Calculated properties

cubic TiVRhGa [F-43m], (110) surface, thickness t = 10.8 Å | LDA | calculated energy gap: 0.0 eV
orthorhombic CuBiSF2 [Cmcm], (110) surface, thickness t = 11.0 Å | HISS+SOC | calculated energy gap: 3.6 eV
rhombohedral SnZrBr6 [R-3], (11-20) surface, thickness t = 17.1 Å | HISS | calculated energy gap: 2.8 eV
Ru4FeAl5 [P4/mmm] | PBEsol+DMFT | calculated energy gap: 0.0 eV
hexagonal Sr6Cu5AgZn6 [P-6] | r2SCAN | calculated energy gap: 0.0 eV
rhombohedral ordered K0.5Rb0.5PtF6 [R-3m] | r2SCAN | calculated energy gap: 0.0 eV
tetragonal ordered IrIn0.5Ga0.5 [P4/mmm], (110) surface, thickness t = 6.3 Å | r²SCAN+SOC | calculated energy gap: 0.0 eV
tetragonal gadolinium oxide chloride [P4/nmm], (100) surface, thickness t = 7.8 Å | HSE03 | calculated energy gap: 5.3 eV
monoclinic Ga2SeTe2 [Cc], (010) surface, thickness t = 10.5 Å | PBEsol | calculated energy gap: 0.8 eV; vs measured: bulk Ga2SeTe2 (defect zincblende with ordered vacancy planes, F-43m): band gap 1.22 eV (optical transmission and reflectance)
monoclinic Li2NbF6 [C2/m] | r2SCAN | calculated energy gap: 0.0 eV
CaAuZn3, (100) film, about 8 Å thick | HSE06 | calculated energy gap: 0.0 eV
rhombohedral ordered Mg0.4Cd0.6S0.2Se0.8 [R3m], (11-20) surface, thickness t = 8.4 Å | HSE06 | calculated energy gap: 2.8 eV
Zr8Au [I4/mmm], (101) surface, 11.6 Å film | HSE06 | calculated energy gap: 0.0 eV
Ti5NbCo4 [P4/mmm], (110) surface, 6.3 Å film | BEEF-vdW | calculated energy gap: 0.0 eV
rhombohedral ordered InAs0.4Sb0.6 [R-3m] | HSE06 | calculated energy gap: 0.0 eV; vs measured: InAs0.4Sb0.6 (alloy, F-43m): optical gap 0.1 eV (298 K, approximate composition of gap minimum; may be raised by Moss-Burstein shift, optical absorption)
hexagonal Sr3AuIn3Ge2 [P-62m], (10-10) surface, thickness t = 19.6 Å | r²SCAN+SOC | calculated energy gap: 0.0 eV
monoclinic ordered Cs0.5Rb0.5CdP [C2/m] | HSE06 | calculated energy gap: 0.9 eV
trigonal SrBeSbH [P3m1], (11-20) surface, thickness t = 4.2 Å | r²SCAN+D3(BJ)-ATM | calculated energy gap: 1.6 eV
monoclinic Tl2WCl4Br2 [C2/m], (110) surface, thickness t = 11.4 Å | HSEsol (remark: doubtful) | calculated energy gap: 0.2 eV
monoclinic La6GeTe3S2 [C2/m] | LDA | calculated energy gap: 0.0 eV
monoclinic ordered PbCdSn2Te3.5S0.5 [Cm] | HSE06 | calculated energy gap: 0.0 eV
MnCo2Al, (110) film, about 10 Å thick, with Sn for the outermost Al | PBEsol | calculated energy gap: 0.0 eV
monoclinic K3AgAu2As2 [C2/m] | sX-LDA | calculated energy gap: 1.5 eV
Os3As2 [P-3m1] | N12 | calculated energy gap: 0.0 eV
Pb4GeTe5 [I4], (110) surface, 21.3 Å film | r2SCAN | calculated energy gap: 1.3 eV
Al4GaN3As2 [P1] | PBE0 | calculated energy gap: 2.6 eV
rhombohedral KCuCl2 [R-3m], (11-20) surface, thickness t = 9.7 Å | HISS | calculated energy gap: 5.5 eV
tetragonal Hf2Pt2GaBi [I-42d], (110) surface, thickness t = 6.7 Å | HSE06 | calculated energy gap: 0.0 eV
orthorhombic Ca6CuPd2Au3 [Cmmm] | LDA | calculated energy gap: 0.0 eV
monoclinic Ba2PdGa2 [C2/m], (010) surface, thickness t = 8.6 Å | LDA | calculated energy gap: 0.0 eV
cubic MgIrAgIn [F-43m], (110) surface, thickness t = 9.1 Å | LDA (VWN) | calculated energy gap: 0.0 eV
triclinic CoSb2O3Br2 [P-1] | HSE06 (remark: not the ground state) | calculated energy gap: 3.4 eV